We ran r2SCAN on Ti2TaVN6 (Ibca) (NSP calculation) and found that its atomic volume is 10.6 Å3/atom. Experiment gives VO2 (Pnma) a volume of 11.21 Å³/atom (diffraction). We ran r2SCAN+U on paramontroseite vanadium(IV) oxide and found that its atomic volume is 10.7 Å3/atom. We ran r2SCAN+rVV10 on Mg3SbP (P21/m) and found that its atomic volume is 22.6 Å3/atom. When Mg2NbN3 (P-3m1) is calculated with r2SCAN, the atomic volume is 10.8 Å3/atom. When PtAlCrSe4 (C2/m) is calculated with r2SCAN+rVV10, the atomic volume is 21.6 Å3/atom. When GeMoO4 (P-1) is calculated with r2SCAN, the atomic volume is 10.1 Å3/atom. We ran r2SCAN+rVV10 on CoGaSb2 (P1) and found that its atomic volume is 20.8 Å3/atom. We ran r2SCAN on BaHfTe2 (Cmcm) and found that its atomic volume is 35.9 Å3/atom. We ran r2SCAN+rVV10 on aluminium monotelluride (P63/mmc) and found that its atomic volume is 31.4 Å3/atom. When GaMoSbSe5 (P21/c) is calculated with r2SCAN+rVV10, the atomic volume is 25.1 Å3/atom. When SrZnGa2S5 (P1) is calculated with r2SCAN, the atomic volume is 23.4 Å3/atom. When Ni2Cr2Se5 (C2/m) is calculated with r2SCAN+rVV10, the atomic volume is 17.9 Å3/atom. We ran r2SCAN+U+rVV10 on Cs3ScI6 (P21/c) (NSP calculation) and found that its atomic volume is 48.8 Å3/atom. We ran r2SCAN+rVV10 on Sc2SnO4 (Immm) and found that its atomic volume is 13.5 Å3/atom. We ran rev-vdW-DF2 on chlorine monofluoride (Cmc21) and found that its atomic volume is 20.6 Å3/atom. We ran r2SCAN+rVV10 on Ag3PtSbTe4 (P21) (NSP calculation) and found that its atomic volume is 25.0 Å3/atom.